First-principles data

Q: What does r²SCAN+D3(BJ) give for Bi₂Sb₂S₂TeSe₃ (space group Cm, No. 8)?
A: The volume is 28 Å³ per atom.

Task: estimate the PET-MAD-S 1.6 (machine-learned potential) result for CsK2BiF6 (space group R3) (at 1.5 GPa).
Answer: volume 20 Å³ per atom

Q: What does vdW-DF3-opt2 give for K₅NCl₂ (space group R3̄m, No. 166)?
A: The volume is 29 Å³ per atom.

In experiments on BaCu3O4 (Cmmm), the volume is 14.80 Å³/atom (diffraction).
Task: estimate the BEEF-vdW result for BaCu₃O₄ (barium copper oxide) (space group Cmmm, No. 65).
Answer: volume 16 Å³ per atom

Q: What does hybrid DFT (HSE06) give for CaCu2SiO4 (space group I-42m) (remark: doubtful: it relaxed to a cell whose proportions differ from the given one's by over 8%)?
A: The volume is 12 Å³ per atom.

Task: estimate the DFT-LDA result for Ba₂CdWO₆ (barium cadmium tungsten oxide) (space group I4/m, No. 87) (at 6 GPa).
Answer: volume 14 Å³ per atom

Task: estimate the DFT-LDA result for InGa₃As₂Sb₂ (space group R3m, No. 160).
Answer: volume 26 Å³ per atom

Task: estimate the PET-OMat-S (machine-learned potential) result for Ir₂ZnAl intermetallic (space group I4/mmm, No. 139).
Answer: volume 14 Å³ per atom

Q: What does MACE-MPA-0 (machine-learned potential) give for Y2Ir2Cu (space group Immm) (-4.5% uniaxial strain along [010])?
A: The volume is 20 Å³ per atom.

Q: What does DFT-LDA give for KAgCl₂ (potassium silver chloride) (space group R3̄m, No. 166)?
A: The volume is 33 Å³ per atom.

When unstrained GaAs (F-43m) is measured, the volume is 22.59 Å³/atom (diffraction).
Task: estimate the SCAN+rVV10 result for GaAs (gallium arsenide) (space group P4₂/mnm, No. 136) (+3.6% biaxial strain in the (001) plane).
Answer: volume 25 Å³ per atom

Task: estimate the DFT-LDA result for BaMg2AgAu (space group I4mm).
Answer: volume 24 Å³ per atom

Q: What does r²SCAN+SOC give for CsRbThPbS4 (space group P2/m)?
A: The volume is 31 Å³ per atom.

Q: What does DFT (r2SCAN) give for Cd₅ZnS₂Te₄ (space group P3m1, No. 156)?
A: The volume is 31 Å³ per atom.

Q: What does SCAN give for SrAgPt₂Sn intermetallic (space group I4̄m2, No. 119)?
A: The volume is 22 Å³ per atom.

Task: estimate the SevenNet-l3i5 (machine-learned potential) result for MgCa₄O₅ (magnesium calcium oxide) (space group I4/m, No. 87).
Answer: volume 13 Å³ per atom